Calculated properties

compound	space group	case	method	remark	result	experiment
epsilon-Cu3Sn	Cmcm, No. 63	-	r2SCAN0	-	atomic volume 14.0 Å³/atom	volume = 14.27 Å³/atom (293 K, diffraction)
HgCl2	Pnma, No. 62	-	DFT-r2SCAN	-	calculated band gap Eg 3.26 eV	band gap = 4.4 eV
Co3O4	Fd-3m	-	DFT-PBE	-	E_form -1.02 eV atom⁻¹	formation enthalpy = -891 kJ/mol
Ta3N5	Cmcm	-	rVV10	without LO-TO splitting	maximum zone-center phonon frequency (no LO-TO splitting) 863 1/cm	Ta3N5 (orthorhombic Ta3N5, Cmcm): highest zone-centre phonon = 910 cm⁻¹ (film, 300 K, Raman spectroscopy)
Ce2O3	P-3m1	-	BEEF-vdW	-	spin magnetic moment of Ce 0.90 μB	-
Li2B4O7	I4_1cd, No. 110	-	BLYP	-	atomic volume 9.9 Å³/atom	volume = 8.85 Å³/atom (diffraction)
Ba2HgS5	Pnma, No. 62	-	DFT-r2SCAN	-	cell length a 12.289 Å; unit-cell parameter b 8.761 Å; unit-cell edge length c 8.443 Å	a = 12.19, b = 8.677, c = 8.371 Å (293 K, diffraction, on the paper's own axes)
half-Heusler TiNiSn	F-43m, No. 216	-	DFT-PBEsol	-	atomic volume 16.8 Å³/atom	volume = 17.44 Å³/atom (diffraction)
B2 YRh	Pm-3m	-	LAK	-	atomic volume 21.0 Å³/atom	volume = 19.77 Å³/atom (diffraction)
L12 LaPd3	Pm-3m	-	AM05	-	atomic volume 17.8 Å³/atom	volume = 18.98 Å³/atom (diffraction)
half-Heusler MnNiSb	F-43m	-	vdW-DF3-opt2	-	E_form -0.15 eV atom⁻¹	-
monoclinic perovskite BiMnO3	C2/c, No. 15	-	RPBE	without LO-TO splitting	maximum zone-center phonon frequency (no LO-TO splitting) 497 1/cm	highest zone-centre phonon = 637.4 cm⁻¹ (300 K, Raman scattering)
ZrTe3O8	Ia-3, No. 206	-	r2SCAN0	-	high-frequency relative permittivity 3.86	-
BN	F-43m, No. 216	-	r2SCAN-L	-	E_form -1.23 eV atom⁻¹	formation enthalpy = -266.9 kJ/mol, or -1.383 eV/atom (powder, 298.15 K, fluorine bomb calorimetry)
chalcopyrite CdSnAs2	I-42d, No. 122	-	DFT-PBE	-	bulk modulus B 47 GPa	-
hexagonal YAlO3	P6_3/mmc, No. 194	-	PBE0	-	calculated Eg (direct) 6.46 eV	-
HoRh2	Fd-3m	-	PET-OMat (a learned potential that was trained on PBE), at its own relaxed structure and not DFT's	-	E_form -0.75 eV atom⁻¹	-
NaCl-type LiH	-	on the r2SCAN structure	QSGW with the vertex	-	calculated band gap Eg 5.59 eV	-
Na2Ti3O7	P21/m	-	MS2	without LO-TO splitting	maximum zone-center phonon frequency (no LO-TO splitting) 905 1/cm	-
gamma-CuI	F-43m	-	LAK	-	isotropic shear modulus 14.0 GPa; E (polycrystalline average) 37.6 GPa; isotropic Poisson's ratio 0.337; C11 51.0 GPa; C12 32.2 GPa; C13 32.2 GPa	C11 = 45.1 GPa (sphalerite), C12 = 30.7 GPa (sphalerite)
AuTeI	P21/c	-	BLYP	it relaxed far from the starting structure	E_form -0.19 eV atom⁻¹	-
NaBH4	P4_2/nmc, No. 137	-	r2SCANh	-	calculated band gap Eg 7.56 eV	-
cubic SrF2	Fm-3m	-	revPBE	-	atomic volume 17.4 Å³/atom	volume = 16.26 Å³/atom (diffraction)
Ga4SnSe7	Pc, No. 7	on the r2SCAN+rVV10 structure	HLE17	-	calculated band gap Eg 2.14 eV	band gap = 2.55 eV